DFT-PBEsol predicts that KNp2Se6 (space group Immm) has a length of lattice vector a of 3.992 Å, a b-axis lattice constant of 5.410 Å, a c-axis length of 21.41 Å, a density of 7.088 g/cm^3 and an average nearest-neighbor distance of 2.814 Å. Experimentally, it has a = 4.038, b = 5.525, c = 21.558 Å (single crystal, 296 K, single-crystal XRD, on the paper's own axes).